CdPdLa (P-62m); r2SCAN meta-GGA; bulk modulus B: 76 GPa
monoclinic LaPO<sub>4</sub>; r2SCAN meta-GGA; volume: 12.8 Å³ per atom [experiment: volume = 12.79 Å³/atom (diffraction)]
SnPtSr(1 0 0) (Pnma); r2SCAN meta-GGA; work function φ: 2.39 eV
GaHg<sub>2</sub>CuS<sub>4</sub> (I-42m); r2SCAN meta-GGA; bulk modulus B: 69 GPa
Al<sub>3</sub>LuC<sub>3</sub> (Pbca); r2SCAN meta-GGA; bulk modulus B: 173 GPa
ordered In<sub>0.5</sub>Ga<sub>1.5</sub>O<sub>3</sub> (Cm); r2SCAN meta-GGA; modulus of elasticity in shear: 66 GPa; E-modulus: 175 GPa
Ga<sub>2</sub>Mg<sub>4</sub>Nd (Cmmm); r2SCAN, with independent particles; optical constant k of the film at 365 nm: 3.30; Re(ñ) of the film at 365 nm: 1.33
Ta<sub>2</sub>Hf(10-10) (P6<sub>3</sub>/mmc); r2SCAN meta-GGA; work function φ: 3.96 eV
A15 IrTi<sub>3</sub> (Pm-3n); r2SCAN, from the Fermi surface; average unscreened plasma frequency: 3.23 eV
MnMg<sub>3</sub>Te<sub>4</sub> (P-4m2); r2SCAN meta-GGA; phonon MFP at 50% of cumulative κ<sub>L</sub> at 300 K from the Boltzmann transport equation with r2SCAN: 176.9 nm; Γ<sub>4ph</sub>/Γ<sub>total</sub> of heat-carrying phonons at 300 K (r2SCAN, BTE): 19.3 %; relative increase in r²SCAN κ<sub>lat</sub> at T = 300 K on removing phonon-isotope scattering: 3.37 %
LuGaO3 (P63cm); DD-RSH-CAM with spin-orbit coupling; computed bandgap: 5.96 eV
cubic CaSiO<sub>3</sub> perovskite; r2SCAN0 (remark: without LO-TO splitting); maximum zone-center phonon frequency (no LO-TO splitting): 767 1/cm
RbLi6NbO6 (R-3m); HSE06 hybrid DFT; net spin moment: 0.00 μ_B/atom
CdCuAgSiSe<sub>4</sub> (I-4); derived from AMSET without the carriers' screening of phonons (r2SCAN's bands fitted to HSE06's, with spin-orbit coupling), and from the phonons' Boltzmann equation (r2SCAN); peak n-type ZT at 600 K with the lattice thermal conductivity scaled from 300 K: 0.429
SrGa2O4 (P63); r2SCANh; volume: 14.3 Å³ per atom [experiment: SrGa2O4 (P21/c): volume = 14.42 Å³/atom (diffraction)]
PdHfSi (Pnma); r2SCAN meta-GGA; volume: 16.0 Å³ per atom [experiment: volume = 16.05 Å³/atom (diffraction)]
ordered Mg<sub>0.5</sub>Zn<sub>0.5</sub>Te (P-4m2); strained cells' stresses (r2SCAN); P-wave modulus (AMSET input): 67 GPa
double perovskite Ti<sub>2</sub>MnCaO<sub>6</sub> (P4<sub>2</sub>mc); Boltzmann equation in r2SCAN+U; κ<sub>C</sub>/(κ<sub>P</sub> + κ<sub>C</sub>) at T = 300 K (r2SCAN+U phonon BTE): 33.65 %; r2SCAN+U BTE mode-averaged phonon linewidth normalized by frequency at 300 K: 3.26 %
GaMg<sub>2</sub>AsN<sub>4</sub> (Pmn2<sub>1</sub>); HSE06 hybrid DFT; volume: 11.7 Å³ per atom
Cs<sub>2</sub>Te<sub>3</sub> (Cmc2<sub>1</sub>); r2SCAN+rVV10; bulk modulus B: 14 GPa
ScInS3 (Cmc21); r2SCAN+rVV10; phonon MFP at 50% of cumulative κ<sub>L</sub> at 300 K from the Boltzmann transport equation with r2SCAN: 56.5 nm; Γ<sub>4ph</sub>/Γ<sub>total</sub> of heat-carrying phonons at 300 K (r2SCAN, BTE): 12.4 %
Cu5FeO8 (F-43m); r2SCAN+U; bulk modulus B: 186 GPa
α-Ga<sub>2</sub>O<sub>3</sub> (R-3c); derived from AMSET without the carriers' screening of phonons (r2SCAN's bands fitted to HSE06's, with spin-orbit coupling), and from the phonons' Boltzmann equation (r2SCAN); p-type zT_max at 600 K with κ<sub>lat</sub> extrapolated from 300 K: 0.061
Co(C<sub>6</sub>H<sub>6</sub>O<sub>2</sub>N<sub>4</sub>S)<sub>2</sub>(NO<sub>3</sub>)<sub>2</sub> (P-1); time-dependent r2SCAN; position of the main maximum of −Im(1/ε) in TD-DFT: 23.5 eV
ZnHf (Pm-3m); r2SCAN meta-GGA; mass per unit volume: 11.48 g/cm3; formation energy with respect to competing phases: 11 meV atom⁻¹; cohesive energy of the solid: 4.15 eV/atom; DOS at the Fermi level: 0.23 per eV per atom
SnCd<sub>2</sub>SiN<sub>4</sub> (Pmn2<sub>1</sub>); Kwant, on bands from HSE06 with spin-orbit coupling; forward-bias peak tunneling current: -0.59 log₁₀ of A/cm²; zero-bias specific tunnel resistance: -1.1 log₁₀ of Ω cm²; tunnelling current density under 0.3 V reverse bias: 3.4 log₁₀ of A/cm²
LaVN3 (P1); r2SCAN meta-GGA; LTC in the direction of easiest heat flow at 300 K from the phonon Boltzmann equation at the r2SCAN level: 8.68 W/(m·K)
GaTe (R3m); HSE06 hybrid DFT; computed bandgap: 1.04 eV [experiment: GaTe (monoclinic, C2/m): band gap = 1.8 eV (direct)]
Be2GeSiP4 (I-4); a thermal average over PBEsol's bands (fitted to HSE06's); HSE06 conductivity effective mass of electrons: 0.389 m_0
GaSb2Te (P4/mmm), (001) surface; r2SCAN+rVV10; work function φ: 4.52 eV
Cd2UO5 (C2/c); r2SCAN meta-GGA; computed E<sub>g</sub>^dir: 2.26 eV
CaFe2O4-type Y<sub>2</sub>SrO<sub>4</sub>; r2SCAN+rVV10; net spin moment: 0.00 μ_B/atom